Computed values

We ran vdW-DF3-opt1 on a two-dimensional (2D) nanosheet of In2PbF4 [I4/mmm, tetragonal] (2 layers) and found that its calculated smallest direct gap is 2.027 eV.

We ran GGA-PBEsol on Fe2B2O5 [P-1] and found that its lattice constant a is 3.063 Å, its lattice constant b is 6.475 Å and its lattice constant c is 8.824 Å. Measurements on it find a = 3.239, b = 6.168, c = 9.387 Å (single crystal, single-crystal X-ray diffraction, on the paper's own axes).

We ran DFT-LDA on the (100) surface of Ti2TaW2Mo4 [C2/m] (19.1 Å film) and found that its work function is 4.07 eV.

When Pt at the Si position in silicon disulfide [P21/c, monoclinic] (1 in 12) is calculated with B1WC (remark: doubtful), the calculated widest gap near the Fermi level is 1.767 eV.

We ran r2SCAN+SOC on neutral Y on the In site in YPdAuIn [F-43m, cubic] (32-atom cell, from the pure elements) (remark: doubtful: it includes the strain energy of another functional's geometry) and found that its formation energy is -0.34 eV.

We ran GGA-PBEsol on Ce2AuP2O [C2/m, monoclinic] and found that its volume is 18.9 Å³/atom. In experiments on it, the volume is 20.25 Å³/atom (293 K, diffraction).

We ran r²SCAN on Ir at the Ta position (3-fold site) in hexagonal perovskite Ba5Ta4O15 (1 in 4) and found that its net spin moment of the cell is 2 μB.

We ran HSEsol on Rb2PdSe2 [Immm] and found that its shear modulus (Hill average) is 15.02 GPa, its Young's modulus (Hill average) is 38.88 GPa, its Poisson's ratio (Hill average) is 0.294, its longitudinal speed of sound in a polycrystal is 3.188 km/s, its transverse speed of sound in a polycrystal is 1.721 km/s and its elastic Debye temperature is 187.2 K.